Simulation summary

Calculations on CsSnClBr2 (P4/mmm) with PBE yield an average electron effective mass of 0.14 mₑ. Calculations on ordered Ta0.5Nb0.5WGeSi3 (Pm) (1/1 superlattice) with LDA yield an electronic density of states near the Fermi level (within about 0.4 eV) of 0.258 states/eV per atom. With PBE, we obtain for a 2D sheet of germanium selenide a calculated bandgap energy of 2.32 eV. With LAK, we obtain for Co2Zn2O2TeSe (P3m1) (1/1 superlattice) (remark: doubtful: the average over energy may be far from the value at the Fermi level itself, and can even change the other way) an electronic density of states near the Fermi level (within about 0.4 eV) of 0.297 states/eV per atom. Calculations on ordered ZrMo0.5W0.5N2 (P-6m2) (2/2 superlattice) with PBEsol (remark: doubtful: it includes the strain energy of another functional's geometry) yield an E_f of -1.18 eV per atom. Calculations on inverse perovskite Ti3InC with PBE yield an electronic density of states near the Fermi level (within about 0.4 eV) of 0.713 states/eV per atom. With PBEsol, we obtain for BiAlO3 (bismuth aluminum oxide) (R3m) a unit-cell edge length a of 5.355 Å, a cell length c of 6.703 Å, a density of 8.497 g/cm³, an average nearest-neighbor distance ⟨dNN⟩ of 1.946 Å and an avg. distance from Al to its 6 NNs of 1.914 Å. Experimentally, BiAlO3 (perovskite, R3c) has a density of 8.201 g/cm³ (from unit-cell volume). With LDA, we obtain for a 2D sheet of ZrAsBr (parallel-stacked bilayer, As on top of Br) a bilayer binding energy of 0.126 J m⁻². With PET-OMat-S (machine-learned potential), we obtain for FeCoB2 (iron cobalt boride) (Amm2) a modulus of rigidity (Hill average) of 144.6 GPa and a Young's modulus (Voigt–Reuss–Hill average) of 370.3 GPa. With HSE06, we obtain for a 2D sheet of tungsten ditelluride a valence band maximum below the vacuum level of 5.01 eV. With PBE, we obtain for MgCu2-type SrPt2 a V/N of 20.4 Å^3/atom. With SevenNet-0 (machine-learned potential), we obtain for rhombohedral LAO (R-3c) a V/N of 11.1 Å^3/atom. Experimentally, it has a volume of 10.85 Å³/atom (diffraction). With PBEsol, we obtain for ordered Na0.5Li0.5Ta0.5Nb0.5O3 (R3) (1/1 superlattice) an orientationally averaged effective hole mass (harmonic average) of 2.611 mₑ. With PBE+D2, we obtain for a 2D sheet of molybdenum diselenide (two monolayers stacked with a 180° twist, selenium above selenium) a valence band maximum below the vacuum level of 5.33 eV. Calculations on a sheet of SnZnSe2 (two layers, parallel, Se over Se) with HSE03 yield a calculated bandgap energy of 0.97 eV. With HSEsol, we obtain for a 2D sheet of SnZnTe2 (tin zinc telluride) (two monolayers stacked with a 180° twist, tellurium above tellurium) a calculated bandgap energy of 0.80 eV.